Calculations on Co3Rh (Imm2, #44) with MS-B86bl yield a magnetic moment of 1.49 μB/atom. With LDA, we obtain for H6HgMn (C2/m, #12) a magnetic moment of 0.36 μB/atom. Calculations on Al2C2FeV3 (P3m1, #156) with r2SCAN yield a magnetic moment of 0.23 μB/atom. Calculations on Ba3HfMn2O9 (P-3m1, #164) (strained +1.5% in shear between [0001] and [11-20]) with mBJ yield a magnetic moment of 0.00 μB/atom. Calculations on Cd2Fe5Ga (P4/mmm, #123) with PBEsol yield a magnetic moment of 1.41 μB/atom. With PBEsol, we obtain for Co2FeGe4 (C2/m, #12) a magnetic moment of 0.10 μB/atom. With mTASK, we obtain for Be5Fe (F-43m) (spins alternating (001) planes) a magnetic moment of 0.00 μB/atom. Calculations on Co3Ni4 (R3) (+1.5% shear strain between [1-100] and [0001]) with PBEsol yield a magnetic moment of 1.04 μB/atom. Calculations on I4MgV (C2/m, #12) (UUD spin structure) with r2SCAN+D3(BJ) yield a magnetic moment of 0.17 μB/atom. With PBEsol+SOC, we obtain for AsTeU (P4/nmm, #129) a magnetic moment of 0.60 μB/atom. As measured, AsTeU (I4/mmm) has a saturation moment per atom of 0.43 μB (magnetization). With PBEsol, we obtain for BaCrS2 (P4/nmm, #129) (spiral order, spins rotating in 90° steps) a magnetic moment of 0.00 μB/atom. Calculations on Co2Pd3Pt4 (C2/m) with PBEsol yield a magnetic moment of 0.69 μB/atom. With MGGAC, we obtain for CoW (Pm-3m, #221) (remark: not the ground state) a magnetic moment of 1.18 μB/atom. With r2SCAN+SOC, we obtain for Mn6PtAl (Pm-3) a magnetic moment of 2.83 μB/atom. With LDA, we obtain for CrHf2Ni (P4/mmm, #123) a magnetic moment of 0.21 μB/atom. With LDA, we obtain for Al3Co2Fe7 (C2/m, #12) a magnetic moment of 1.24 μB/atom. With PBEsol+U, we obtain for FeLa2LiO6 (R-3, #148) (ε_biax = -3% in the (11-20) plane) (remark: not the ground state) a magnetic moment of 0.30 μB/atom. With PBEsol+SOC, we obtain for UPt2Ge2 (P4/nmm) a magnetic moment of 0.34 μB/atom. With r2SCAN, we obtain for CsF6RuTl (F-43m, #216) a magnetic moment of 0.22 μB/atom. Calculations on B2 MnPd with PBEsol (remark: not the ground state) yield a magnetic moment of 2.19 μB/atom. With HSE06, we obtain for CuZnP2O7 (C2/c) a magnetic moment of 0.09 μB/atom. Calculations on C12H10CuN12 (P-1, #2) (ε_biax = +0.75% in the (001) plane) with rVV10 yield a magnetic moment of 0.03 μB/atom. Calculations on CrS2Sr (P4/nmm, #129) (using the BaCrS2 cell parameters) with PBEsol yield a magnetic moment of 0.99 μB/atom. With r2SCAN, we obtain for Li2UTe3 (C2/m) a magnetic moment of 0.33 μB/atom.